compound  symmetry  system  measured  functional  remark  result
Ru5Ni  Pmn21  (100) surface, 4.1 Å film  -  r2SCAN+rVV10  -  density of states within about 0.2 eV of the Fermi level 1.449 states/eV per atom
Al2SbAs  P-4m2  -  -  DFT-PBEsol  -  highest zone-centre vibration of the computed cell 366.0 cm⁻¹; energy of mixing from AlAs and AlSb in the F-43m structure 33.42 meV/atom
BaSrAg4As4  I41/amd  -  -  PET-OMAD-S (machine-learned potential)  -  energy of formation -0.47 eV/atom
TiMo  Cmmm  (100) surface, 11.1 Å film  -  DFT (LDA)  doubtful  density of states at the Fermi level 1.320 states/eV per atom
NaLiNb2O6  R3  Hg substituting for Li, 1 in 4  -  DFT-PBE  doubtful  substitution energy 4.93 eV
Zn4Sn2SiGeO12  R3  -  -  rigid-ion Morse (force field)  doubtful: the cell and its end members may not have kept one structure  energy of mixing from Zn2SnGeO6 and Zn2SnSiO6 in the R3 structure 1.000 meV/atom
B2 LaHg  -  neutral La vacancy defect, 32-atom cell, Hg-rich  -  DFT-PBE  -  defect formation energy 0.41 eV
Ni3Fe  Pmmn  (100) surface, 6.0 Å film  -  DFT-PBEsol  -  density of states within about 0.2 eV of the Fermi level 1.182 states/eV per atom; spin polarisation near the Fermi level -70.03 %; largest spin moment on one atom 2.874 μB
GaAlAsSb  P3m1  (11-20) slab, 8.4 Å film  -  DFT-HSE06  -  ionization energy 5.45 eV
NaSnP  P63mc  (11-20) slab, 7.7 Å film  -  DFT (LDA)  -  mean distance to the nearest neighbour 2.617 Å; distance between the film's outermost nuclei 6.212 Å; shortest distance between two atoms 2.501 Å
Ti3CN2  Immm  neutral Ti vacancy defect (site 1 of 2), 30-atom cell, from the pure elements  -  SevenNet-0 (machine-learned potential)  -  defect formation energy 4.69 eV
TiPdGe  P-62m  (10-10) slab, 9.5 Å film  -  vdW-DF-cx  -  work function 4.35 eV
rhombohedral MoS2  -  atomically thin sheet, 4 layers  MoS2 (2H monolayer, P63/mmc): ionisation energy = 6.02 eV (monolayer, UPS)  HSE06@PBE  doubtful  ionization energy 5.22 eV
Ba3SrNb2O9  P-3m1  -  Ba3SrNb2O9 (P63/mmc): volume = 16.33 Å³/atom (diffraction)  DFT-r2SCAN  -  volume 15.7 Å³/atom
CoNiCu2Al6  P3m1  (11-20) surface, 8.1 Å film  -  DFT (LDA)  doubtful: it includes the strain energy of another functional's geometry  surface energy 1.79 J/m2
CaGe2  P63mc  (11-20) slab, 4.0 Å film  -  DFT-PBEsol  -  surface energy 0.82 J/m2